Formula & Space group & System & Theory & Remark & Result & measured \\
\hline
TlZn$_{25}$PS$_{25}$ & R3, rhombohedral & - & DFT-r2SCAN & - & formation enthalpy -0.92 eV/atom & - \\
WAs & P4/nmm, tetragonal & - & DFT-PBE & - & magnetization M 0.00 Bohr magnetons per atom & - \\
LaAlSi & P$\bar{6}$m2, hexagonal & (11$\bar{2}$2) facet & DFT-r2SCAN & - & E$_{vac}$ − E$_F$ 3.55 eV & - \\
LiInSe2 & R-3m & interstitial Li & DFT-r2SCAN & - & interstitial lithium binding energy 0.59 eV; insertion voltage for a single Li atom 0.59 V; relaxation volume of one Li interstitial 20.2 Å^3; change in total magnetic moment of the cell on adding one Li atom 0.00 μB & - \\
Pb3Mg4TiO12 & P1 & - & DFT-HSE06 & - & calculated E$_g$ 2.75 eV & - \\
Ni2MnIn & Fm-3m & - & DFT-r2SCAN & - & formation enthalpy -0.21 eV/atom & formation enthalpy = -98 kJ/mol (give or take 0.021, by direct reaction calorimetry) \\
K$_2$LuYO$_4$ & P2/m, monoclinic & - & DFT (LDA) & - & calculated E$_g$ 3.62 eV & - \\
As$_{2}$Co$_{2}$Pr & I4/mmm & - & DFT-r2SCAN & 4f moments left out; the magnetic order is undecided & site magnetic moment (max.) 0.99 μB; net magnetization 0.26 T; magnitude of the spin polarisation P at the Fermi energy 6 %; E(lowest non-FM order) − E(FM) 4 meV per magnetic atom & - \\
In$_2$Hf$_2$Nb$_2$N$_3$ & R$\bar{3}$m, rhombohedral & - & DFT-r2SCAN & - & density 10.10 g/cm3; E$_{hull}$ (compound itself excluded from the hull) 53 meV atom⁻¹; cohesive energy 6.12 eV/atom; DOS(E$_F$) 0.27 per eV per atom & - \\
ZrRhGa & Pnma, orthorhombic & - & DFT-PBEsol & - & magnetization M 0.00 Bohr magnetons per atom & - \\
La$_3$Ni$_2$IrAl$_3$ & P$\bar{6}$2m, hexagonal & (11$\bar{2}$1) facet, no spin & DFT-r2SCAN & - & surface energy γ 1.14 J/m^2 & - \\
ScHf$_{10}$N$_{12}$ & P$\bar{3}$1m, trigonal & (10$\bar{1}$0) facet & DFT-r2SCAN & - & surface energy γ 2.43 J/m^2 & - \\